Simulation summary

Calculations on Sr2Ni2Si5Ge (space group Amm2) with optB88-vdW yield a volume of 17.9 Å³ per atom.
With DFT-r2SCAN, we obtain for K2PbHfTe4 (space group P2/m) (at 1 GPa) a volume of 34.2 Å³ per atom.
Calculations on In7 P1 Sb6 (space group #119) with r²SCAN+SOC yield a volume of 33.7 Å³ per atom.
With MACE-MPA-0 (machine-learned potential), we obtain for Ga1 O1 P1 Sr1 (space group #156) a volume of 19.6 Å³ per atom.
Calculations on ScCuSe2 (scandium copper selenide) (space group #166) with HISS yield a volume of 25.2 Å³ per atom.
Calculations on SrCa2Zn2P4 (space group C2/m) with DFT-HSE06 yield a volume of 21.4 Å³ per atom.
With SOGGA, we obtain for PtCuGa4 (space group P4/mmm) a volume of 16.4 Å³ per atom.
With DFT-HSE06, we obtain for Ba2ZnAgN (space group P4/mmm) a volume of 26.3 Å³ per atom.
With TM, we obtain for Pd3Si2 (palladium silicide) (space group #166) (-1.2% biaxial strain in the (0001) plane) a volume of 13.8 Å³ per atom.
Calculations on the Ti-Nb-Zn compound Ti2NbZn3 (space group #123) with DFT-PBEsol yield a volume of 15.0 Å³ per atom.
Calculations on Y2MoWO8 (space group C2) with MACE-MPA-0 (machine-learned potential) yield a volume of 12.8 Å³ per atom.
With vdW-DF3-opt1, we obtain for Cd2Ga2O5 (cadmium gallium oxide) (space group #160) a volume of 12.5 Å³ per atom.
With DFT-r2SCAN, we obtain for tetragonal YC2 (space group #139) a volume of 13.9 Å³ per atom. Experimentally, it has a volume of 13.95 Å³/atom (diffraction).
With DFT-PBEsol, we obtain for the Mg-Zr-Pd-Al compound MgZrPdAl (space group #216) a volume of 17.5 Å³ per atom.
With DFT-r2SCAN, we obtain for the Mo-Ru-Ni compound MoRu2Ni (space group #187) (at 1.5 GPa) a volume of 13.4 Å³ per atom.
Calculations on ReAg8 (space group I4/mmm) with vdW-DF2 yield a volume of 19.7 Å³ per atom.
Calculations on Mg2Zn5STe6 (space group R3m) with DFT-r2SCAN yield a volume of 28.6 Å³ per atom.
With HSEsol, we obtain for the Nb-Co-Al compound NbCo3Al2 (space group #123) (at 5 GPa) a volume of 11.4 Å³ per atom.
Calculations on CuPt3Cd8 (space group Pm-3m) with DFT-HSE06 yield a volume of 21.7 Å³ per atom.
With DFT-r2SCAN, we obtain for Cs1 La1 Se1 Te1 (space group #160) a volume of 40.1 Å³ per atom.
Calculations on the Zr-Ag compound Zr5Ag (space group #123) with DFT-r2SCAN yield a volume of 22.2 Å³ per atom.
Calculations on As1 Cs1 P2 Zn4 (space group #123) with r²SCAN+D3(BJ) yield a volume of 21.6 Å³ per atom.
With PET-OMat-S (machine-learned potential), we obtain for the Mg-Pt-Au-Ga compound Mg4Pt3AuGa2 (space group #5) a volume of 18.2 Å³ per atom.
Calculations on NbRhSi (niobium rhodium silicide) (space group #216) with DFT-r2SCAN yield a volume of 16.9 Å³ per atom. As measured, NbRhSi (Pnma) has a volume of 14.48 Å³/atom (diffraction).
With DFT-r2SCAN, we obtain for C1 Si1 Sn1 Ta1 (space group #160) a volume of 17.3 Å³ per atom.
With DFT-PBEsol, we obtain for PtS (platinum sulfide) (space group #84) (-0.75% biaxial strain in the (001) plane) a volume of 16.7 Å³ per atom. Measurements on unstrained PtS (P42/mmc) find a volume of 18.36 Å³/atom (diffraction).
With SG4, we obtain for CuInGa4Se8 (copper indium gallium selenide) (space group #111) a volume of 23.8 Å³ per atom.
With PET-MAD-S 1.6 (machine-learned potential), we obtain for CaMgO2 (calcium magnesium oxide) (space group #59) a volume of 11.6 Å³ per atom.
With vdW-DF-C09, we obtain for Ba1 C1 O3 (space group #44) a volume of 15.5 Å³ per atom. As measured, Ba1 C1 O3 (Pnma) has a volume of 15.19 Å³/atom (diffraction).
With HSE06+D3(BJ), we obtain for As2 Br2 O6 Ti1 (space group #147) a volume of 16.3 Å³ per atom.
Calculations on the W-Mo-Ir-Al compound WMoIrAl (space group #216) with DFT-HSE06 yield a volume of 14.7 Å³ per atom.
Calculations on B1 AlN (-3.6% biaxial strain in the (001) plane) with r²SCAN+D3(BJ)-ATM yield a volume of 7.8 Å³ per atom. When unstrained AlN (P63mc) is measured, the volume is 10.43 Å³/atom (diffraction).